Within GGA-PBEsol, NiSi3P4 (I-42m) is found to have a volume of 17.2 Å³ per atom. As measured, NiSi3P4 (I-42m) has a volume of 17.22 Å³/atom (diffraction).
Within GGA-PBE, NbMo₂ (I4/mmm) is found to have an elastic Debye temperature of 420.3 K.
Within DFT-LDA, TiWRu₃Ni₃ (Pmm2) (remark: doubtful: it includes the strain energy of another functional's geometry) is found to have a formation energy of -0.18 eV per atom.
Within GW (G0W0 from PBE), rhombohedral KNbO₃ (+1.6% biaxial strain in the (0001) plane) is found to have a calculated smallest direct gap of 5.042 eV.